Simulation summary

compound, space group, system, functional, atomic volume [Å^3/atom], expt.
potassium lithium oxide (KLiO), "I4/mmm, no. 139", -, PBEsol, 19.5, -
CaSn2AsBi, "P3m1, no. 156", -, LDA, 29.2, -
Cd3Se2Te, "Imm2, no. 44", -, LDA, 29.4, -
barium lanthanum silver sulfide (Ba2LaAg5S6), "C2/m, no. 12", -, MACE-MPA-0 (machine-learned potential), 24.6, volume 23.47 Å³/atom (diffraction)
Cd3Hg2S2Te3, Cm, +3% biaxial strain in the (001) plane, LDA, 29.6, -
SbBP2, "P3m1, no. 156", -, PBEsol, 17.2, -
MoSi2-type AlAu2, I4/mmm, -, EAM (force field), 17.4, -
ordered Ga2Sb0.5P1.5As, "Cm, no. 8", +1% equibiaxial strain in (001), GFN1-xTB (tight binding), 24.0, -
fluorite-type silicon dioxide, "Fm-3m, no. 225", -, PBE, 8.1, SiO2 (P3121): volume 12.58 Å³/atom (diffraction)
CdHgAsI, "R3m, no. 160", +2.25% equibiaxial strain in (11-20), PBEsol, 34.4, -
Ruddlesden-Popper Sr2ZrO4, "I4/mmm, no. 139", uniaxial strain ε = -1.6% along [001], rigid-ion Morse (force field), 15.7, -
indium aluminum nitride (In2AlN3), "I-4m2, no. 119", -, PBE, 14.1, -